Compound, Space group, Case, Theory, Remark, Result, experiment
Hf₂IBr₆, P-1, -, vdW-DF-cx, -, magnetic moment 0.00 μB per atom, -
β-gallium monoselenide, -, -, HSE06+D3, -, theoretical least direct gap 1.82 eV; density 5.21 g/cm³; energy above competing phases -88 meV/atom, "smallest direct gap 1.97 eV (powder, diffuse reflectance), density 5.03 g/cm³ (hexagonal)"
YScPd2, Fm-3m, (111) surface, r2SCAN+rVV10, -, work function 3.30 eV, -
NiAlSi, F-43m, -, r2SCAN, -, magnetic moment 0.00 μB per atom, -
Ag₂ZnBr₄, Fddd, -, HSE06, -, theoretical least direct gap 3.14 eV, -
IrBe₂B₂, I4/mmm, -, PBE, -, volume 8.5 Å³ per atom, -
YPd₃S₄(111), Pm-3n, -, r2SCAN+rVV10, -, surface energy 1.06 J/m², -
10 µm thick 3C-C layer with a doping concentration of 2 × 10¹⁵ cm⁻³, -, -, Quantum ESPRESSO (PBE), an upper limit, log10 of the tunnelling current at breakdown -20 A/cm², -
L10 FePd, P4/mmm, -, r2SCAN, -, volume 13.7 Å³ per atom, -
TiMo₃, Pm-3n, -, r2SCAN, -, volume 15.9 Å³ per atom, -
trilithium borate (Li₃BO₃), P6₃/m, -, r2SCAN+rVV10, -, volume 8.4 Å³ per atom, Li3BO3 (P21/c): volume 8.74 Å³/atom (diffraction)
CsK₂BN₂, I4/mmm, -, HSE06, -, theoretical band gap 3.09 eV, -
SbOCl, P4/nmm, -, r2SCAN+rVV10, -, magnetic moment 0.00 μB per atom, -
Ca₂SnS₄, Cmmm, -, r2SCAN, -, density 3.07 g/cm³; energy above competing phases 19 meV/atom, "Ca2SnS4 (orthorhombic, Pnma): density 2.9256 g/cm³ (calculated from X-ray cell)"
Zr₂Sn₂C, P6₃/mmc, -, r2SCAN, -, magnetic moment 0.00 μB per atom, -
zinc monosulfide (ZnS), Pnma, -, r2SCAN, -, magnetic moment 0.00 μB per atom, -
SrPd₂P₂(110), I4/mmm, -, PBE, -, work function 3.44 eV, -
"870 °C-grown Ge_(1−x)Si_x:Ga (x = 15%, Ga concentration 10^20.28 cm⁻³)", -, -, VASP (PBEsol with hybrid band edges), -, log10 of the holes per cm³ 20.28; acceptor level 0.0134 eV; log10 of the compensating charge per cm³ 15.16; log10 of the solubility per cm³ 20.55; supersaturation -0.183 eV, -
InSnO3F, P42/m, -, "a learned potential, on slabs that it relaxed and DFT didn't", -, "mean surface energy of the equilibrium shape, from slabs that a learned potential relaxed and DFT didn't 0.53 J/m²; share of the equilibrium shape on its main form of face, from slabs that a learned potential relaxed and DFT didn't 80 %; flatness of the equilibrium shape, from slabs that a learned potential relaxed and DFT didn't 1; elongation of the equilibrium shape, from slabs that a learned potential relaxed and DFT didn't 2.65; sphericity of the equilibrium shape, from slabs that a learned potential relaxed and DFT didn't 0.77", -
La₂CdSe₄(112), I-42d, another cut, r2SCAN+rVV10, -, surface energy 0.67 J/m², -
"SiO2: α-quartz with 1 Al, 1 C and 3 H added, and 2 Si removed, in charge state −1, structure c29a09", -, -, our DFT code (PBEsol), -, energy from the start 0.00 eV, -
"crystal of SnSe grown under hydrogen at 10^−3 bar, anion share 1 and a temperature of 700 °C, with sodium doping of 10^19.9 per cm³", -, -, our DFT code (r2SCAN), -, log10 of the holes per cm³ 20.43; acceptor level 0.00104 eV; supersaturation -0.245 eV, -
"CH₃/CN-functionalized Si(111) surface (coverages of ⅔ and ⅓, respectively) at a strain of +1%", -, -, PBEsol, -, grafting energy 0.112 eV per site, -
tetragonal hafnium(II) hydride, -, -, r2SCAN, -, density 11.59 g/cm³; cohesive energy 4.21 eV/atom; states at Fermi level 0.16 per eV per atom, "density 11.37 g/cm³ (tetragonal, 298 K)"